Calculated properties

At the r2SCAN level, CrRh intermetallic (space group Pm-3m, no. 221) shows a compression modulus of 195 GPa. According to r2SCAN, TiCo2NiSi5 (titanium cobalt nickel silicide) (space group P3m1, no. 156) has a cell volume per atom of 13.2 A^3/atom. At the PBEsol level, Ir7Sn intermetallic (space group Fm-3m, no. 225) shows an E_form of 0.03 eV/atom. At the SevenNet-l3i5 (machine-learned potential) level, Co2C (cobalt carbide) (space group Pnnm, no. 58) (+1.6% uniaxial strain along [001]) shows a cell volume per atom of 9.2 A^3/atom. Experiment gives unstrained Co2C (Pnnm) a volume of 9.38 Å³/atom (diffraction). At the PBEsol level, Ag3AuHg2O8 (space group P-1) (-2% uniaxial strain along [100]) shows an electron band mass of 1.18 m₀. According to r2SCAN, VAg2 (space group C2/m) has an electronic DOS in a window of about ±0.4 eV centered on the Fermi energy of 0.581 states/eV per atom. According to WC, Sc6In2ON (space group P4/mmm) has an electronic DOS in a window of about ±0.2 eV centered on the Fermi energy of 0.576 states/eV per atom. According to LDA (VWN), CsTmS2 (cesium thulium sulfide) (space group R-3m, no. 166) has a theoretical energy band gap of 0.00 eV. At the r2SCAN level, Ta3NbW2Ag2 intermetallic (space group Pmm2, no. 25) (at 3 GPa) shows a lattice constant a of 3.278 Å, a cell length b of 6.555 Å, a unit-cell parameter c of 6.350 Å, a mass per unit volume of 14.84 g cm⁻³ and a nearest-neighbor distance averaged over all atoms of 2.777 Å. According to HISS, SiH2Br2 (space group C2/c, no. 15) (at 6 GPa) has an electron band mass of 0.43 m₀. At the r2SCAN level, AlN (aluminum nitride) (space group Fm-3m, no. 225) (+1.5% uniaxial strain along [001], other dimensions held) shows a theoretical energy band gap of 5.29 eV. Measurements on unstrained AlN (adamantine, P63mc) find a band gap of 6.2 eV (300 K). According to vdW-DF2, Ti2PBi (space group P63/mmc) (on the lattice of Ti2PSb) has a theoretical energy band gap of 0.00 eV.